Q: What does rSCAN give for a sheet of NbS2Cl2 (on the lattice of NbS2Br2)?
A: The ionization energy is 6.04 eV.

Task: estimate the DFT-PBE result for monoclinic ordered Ga0.75Al0.25P0.75As0.25 (Cm, No. 8) (-1.5% biaxial strain parallel to (010)) (remark: doubtful: the result may have an error that comes from the set-up or the analysis).
Answer: directionally averaged hole effective mass (harmonic mean) 0.224 m₀

Q: What does r2SCAN+D3(BJ) give for ZnSe (P4/nmm) (-3% biaxial strain in the (001) plane)?
A: The lowest optical-branch frequency at the BZ center (negative for an imaginary mode) is 90.79 cm⁻¹.

Q: What does SevenNet-0 (machine-learned potential) give for cubic TiSiO4 (titanium orthosilicate) (F-43m, No. 216) (remark: without LO-TO splitting)?
A: The top zone-centre optical mode is 1060 cm⁻¹.

Q: What does DFT-PBE give for RbTe2O6 (Fd-3m)?
A: The volume per atom is 16.2 Å3/atom.

Q: What does DFT-PBE give for trigonal LaScAl2O6 (P-3m1, No. 164)?
A: The volume per atom is 12.1 Å3/atom.

Task: estimate the r2SCAN+rVV10 result for LiNbO3-type manganese metastannate.
Answer: largest local magnetic moment (spin contribution) 4.052 μB

When Zr3N4 (phase not stated) is measured, the band gap is 2.2 eV (approximate value).
Task: estimate the GLLB-SC result for cubic Zr3N4 (zirconium(IV) nitride) (I-43d, No. 220).
Answer: calculated bandgap 3.31 eV

Task: estimate the PET-MAD-S 1.6 (machine-learned potential) result for Ta2NbN3 (P-62m) (at 8 GPa).
Answer: volume per atom 11.1 Å3/atom

Experiment gives YPb3 (Pm-3m) a volume of 28.05 Å³/atom (diffraction).
Q: What does PW91 give for YPb3 (Pm-3m)?
A: The volume per atom is 29.1 Å3/atom.

Q: What does DFT (r2SCAN) give for WMoO5 (Amm2) (+2.4% biaxial strain in the (001) plane)?
A: The average DOS within approximately ±0.2 eV of the Fermi level is 0.380 states/eV per atom, the ΔE vs. the undeformed cell is 23.84 meV/atom and the average in-plane stress (tensile positive) is 11.68 GPa.

Q: What does PET-OMat-S (machine-learned potential) give for rhombohedral Hf2Zr2VN5 (R-3m, No. 166)?
A: The lowest optical-branch frequency at the BZ center (negative for an imaginary mode) is 79.26 cm⁻¹.

Task: estimate the rev-vdW-DF2 result for monoclinic ordered PbS0.25Se0.25Te0.5 (Pm, No. 6).
Answer: ΔHf -0.48 eV per atom

Q: What does DFT (r2SCAN) give for low quartz (silica) (+2.4% biaxial strain in (0001), no Poisson relaxation) (remark: doubtful)?
A: The directionally averaged hole effective mass (harmonic mean) is 3.413 m₀.

Q: What does DFT (LDA) give for hexagonal yttrium orthoferrite (P6_3/mmc, No. 194) (ferromagnetic)?
A: The magnetic moment is 0.85 μB per atom.

Q: What does DFT-PBEsol give for monoclinic Zr4Cr3N7 (C2/m, No. 12) (uniaxial [100] strain of -1%)?
A: The first-shell Zr bond distance (max.) is 2.293 Å and the average transverse strain is 0.236 %.